DFT results

Nb₂Te in P4/mmm
functional: a sum over the Fermi surface (r²SCAN on LDA's structure, without spin-orbit coupling)
average Drude plasma frequency: 3.81 eV
minimum plasma frequency over all directions: 1.14 eV
largest principal plasma frequency: 4.60 eV
square root of the Fermi-surface average of v_F²: 3.87 10⁵ m/s
ρλ product: 15.4 10⁻¹⁶ Ω m²
resistivity times electron mean free path along the axis where the product is smallest: 10.8 10⁻¹⁶ Ω m²

KN₃ in P4/mmm
functional: r²SCAN
average volume per atom: 17.2 Å^3/atom
lab value: KN3 (I4/mcm): volume = 16.62 Å³/atom (diffraction)

VO₂(ClO₂) in Cc
functional: r²SCAN+rVV10
remark: without LO-TO splitting
highest phonon wavenumber at q = 0 (without LO–TO splitting): 937 1/cm

Ba2Au3Zn in P-6m2
functional: PBEsol
ρph(300 K) along the most conductive axis: 40.15 uOhm cm
ratio of the resistivity along the least conductive direction to that along the most conductive: 1.90
phonon contribution to the electrical resistivity at 77 K (Ziman formula): 10.86 uOhm cm
phonon-limited TCR at 300 K: 0.34 % per K
Drude relaxation time at 300 K: 7.3 fs
ħω_p (PBEsol): 3.74 eV

CaSnSiS₄ in Pnma
functional: r²SCAN+rVV10 with independent particles and HSE06's gap, where absorption reaches 1 per μm
remark: by direct transitions alone, 0.30 eV above the indirect gap
photon energy at which the absorption coefficient reaches 1 μm⁻¹: 2.81 eV

half-Heusler LiCdSb, temperature: 300, grain: 50
functional: r²SCAN
κL along the highest-κ direction at 300 K (r2SCAN, BTE): 4.01 W/mK
lowest directional κL at 300 K (r2SCAN, phonon BTE): 4.01 W/mK
highest-to-lowest directional ratio of lattice thermal conductivity κl at 300 K obtained by solving the BTE with r2SCAN force constants: 1.00
average lattice thermal conductivity κL at 300 K without isotope scattering (Boltzmann transport equation, r2SCAN): 4.07 W/mK
mean ratio of phonon line width to phonon frequency at 300 K (DFT-BTE, r2SCAN): 2.9 %
Λ50 at 300 K (phonon BTE, r2SCAN): 52.7 nm

Sr₂NbSbO₆ in R-3
functional: r²SCAN
crystallographic density Dx: 5.63 g/cm3
E_coh: 5.60 eV atom⁻¹

GeSb₂I₂ in R-3m
functional: r²SCAN+rVV10
average volume per atom: 35.6 Å^3/atom

Sr2ZnTeO6 in Fm-3m
functional: HSE06
calculated smallest valence-to-conduction band separation at the same k-point: 3.32 eV
crystallographic density Dx: 6.13 g/cm3
E_compound − E_competing phases: 38 meV/atom
lab value: Sr2ZnTeO6 (C2/m): band gap = 4.14 eV (powder, 298 K, diffuse reflectance)

SrCuGe in P-6m2
functional: r²SCAN
crystallographic density Dx: 5.31 g/cm3
E_compound − E_competing phases: 18 meV/atom
E_coh: 3.65 eV atom⁻¹
electronic DOS g(EF): 0.58 per eV per atom

perovskite ThTaN₃
functional: r²SCAN
B0: 259 GPa

SbAsS₃ in Pna2₁
functional: r²SCAN+D4
crystallographic density Dx: 3.65 g/cm3
lab value: SbAsS3 (getchellite, P21/c): density = 3.92 g/cm³ (measured specific gravity)

Ga₃AsS₃ in Pc
functional: r²SCAN
heat of formation: -0.70 eV atom⁻¹

GeIBr in F-43m
functional: r²SCAN+rVV10
net spin moment: 0.00 μ_B/atom

ZnBe₂S₃ in Cc
functional: HSE06
calculated smallest valence-to-conduction band separation at the same k-point: 4.36 eV

Th₃Ti₂N₆ in I4/mmm
functional: PBEsol
crystallographic density Dx: 9.75 g/cm3
electronic DOS g(EF): 0.29 per eV per atom